DFT results

beta-germanium nitride by r2SCANh -> volume per atom 12.2 Å3/atom
marcasite-type osmium diantimonide by BEEF-vdW -> computed bandgap 0.40 eV; vs experiment: optical gap = 0.21 eV (at 298 K, by diffuse reflectance)
KTiO(AsO₄) (potassium titanyl arsenate) [Pna2₁] by PBEsol -> static εr 20.7; vs experiment: static permittivity = 18
YbP [Fm-3m] by AM05 -> spin contribution to the Yb magnetic moment 0.00 μ_B; vs experiment: ordered moment = 0.79 μB (for Yb)